First-principles data

Task: estimate the r2SCAN+SOC result for tetragonal YPd3Ga4 [P4/mmm, tetragonal].
Answer: volume 18.1 Å³/atom

Task: estimate the DFT-PBEsol result for double perovskite strontium aluminum niobate.
Answer: volume 11.7 Å³/atom

Task: estimate the DFT-r2SCAN result for monoclinic FrRbAg2Te2 [C2/m, monoclinic].
Answer: volume 36.8 Å³/atom

Task: estimate the DFT-PBEsol result for orthorhombic TaWPd6 [Cmmm, orthorhombic].
Answer: volume 14.7 Å³/atom

Experiment gives CaSi2 (P-3m1) a volume of 22.25 Å³/atom (diffraction).
Q: What does DFT-r2SCAN give for cubic calcium disilicide (CaSi2) [P4_332, cubic]?
A: The volume is 21.4 Å³/atom.

Task: estimate the DFT-HSE06 result for cubic MgLaCu2 [Fm-3m, cubic] (+2.4% biaxial strain parallel to (111)).
Answer: volume 21.3 Å³/atom

Task: estimate the HISS result for tetragonal CuCoPd2As2 [P-4m2, tetragonal] (remark: doubtful: the cell isn't fully relaxed).
Answer: volume 15.0 Å³/atom

Task: estimate the DFT-r2SCAN result for CuSc2AsS2 [I-4m2].
Answer: volume 23.1 Å³/atom

Q: What does rev-vdW-DF2 give for cubic VRh7 [Fm-3m, cubic]?
A: The volume is 13.6 Å³/atom.

Q: What does AM05 give for tetragonal Rb3AuBr2 [I4/mmm, tetragonal]?
A: The volume is 42.9 Å³/atom.

Task: estimate the EAM (force field) result for orthorhombic ordered W0.75Mo0.25Ta2 [Immm, orthorhombic] (under 16 GPa).
Answer: volume 16.1 Å³/atom

Task: estimate the rSCAN result for CaCu2In [Fm-3m].
Answer: volume 18.3 Å³/atom

Task: estimate the DFT-r2SCAN result for Y3IrNi2 [P4/mmm].
Answer: volume 19.4 Å³/atom

Q: What does DFT-PBEsol give for monoclinic Ca2HfNbN4 [P2/m, monoclinic]?
A: The volume is 12.2 Å³/atom.

Task: estimate the DFT-PBEsol result for tetragonal ordered Ga0.6In0.4Bi [I-4m2, tetragonal] (+1.6% biaxial strain parallel to (100)).
Answer: volume 34.8 Å³/atom

Q: What does DFT-HSE06 give for orthorhombic CsPS3 [Immm, orthorhombic]?
A: The volume is 33.1 Å³/atom.

Task: estimate the optB88-vdW result for trigonal CsLiGeF6 [P312, trigonal].
Answer: volume 16.8 Å³/atom

Q: What does DFT-r2SCAN give for tetragonal lithium strontium orthosilicate (Li2SrSiO4) [I-42m, tetragonal]?
A: The volume is 11.1 Å³/atom.

As measured, SiC (R3m) has a volume of 10.36 Å³/atom (diffraction).
Task: estimate the HSEsol result for trigonal silicon carbide (SiC) [P3m1, trigonal].
Answer: volume 10.2 Å³/atom

Task: estimate the DFT-HSE06 result for orthorhombic Cs2TlCl3 [Immm, orthorhombic] (-1.5% biaxial strain parallel to (001)).
Answer: volume 39.7 Å³/atom

Measurements on TiTe (P63/mmc) find a volume of 20.34 Å³/atom (diffraction).
Q: What does SOGGA11 give for tetragonal titanium monotelluride (TiTe) [I4_1md, tetragonal]?
A: The volume is 21.6 Å³/atom.

Q: What does DFT (LDA) give for cubic V3Ni [Pm-3n, cubic]?
A: The volume is 11.9 Å³/atom.

Q: What does PET-OMAD-S (machine-learned potential) give for orthorhombic Ca2Co2BSi [Immm, orthorhombic]?
A: The volume is 17.3 Å³/atom.

Q: What does WC give for orthorhombic Ba2Cu3S5 [Cmmm, orthorhombic]?
A: The volume is 23.5 Å³/atom.

Q: What does DFT-r2SCAN give for AgInC4N4 [P-43m] (at 3 GPa)?
A: The volume is 24.2 Å³/atom.

Q: What does r2SCAN+D3(BJ) give for CsAlH4 [F-43m]?
A: The volume is 20.5 Å³/atom.

In experiments on SnSe2 (P-3m1), the volume is 25.64 Å³/atom (diffraction).
Task: estimate the rev-vdW-DF2 result for 1T-tin(IV) selenide.
Answer: volume 26.3 Å³/atom

Task: estimate the DFT-PBEsol result for tetragonal ZrW2B2 [I4/mmm, tetragonal].
Answer: volume 12.9 Å³/atom

Q: What does MACE-MPA-0 (machine-learned potential) give for cubic PtPdNi4 [F-43m, cubic]?
A: The volume is 12.6 Å³/atom.

Task: estimate the DFT-HSE06 result for tetragonal SrIr2Si2 [I4/mmm, tetragonal].
Answer: volume 17.6 Å³/atom

Task: estimate the BLYP result for Co2AgSn4 [R-3m].
Answer: volume 22.0 Å³/atom

Task: estimate the r2SCAN+D4 result for RbInO2 [R-3m].
Answer: volume 15.4 Å³/atom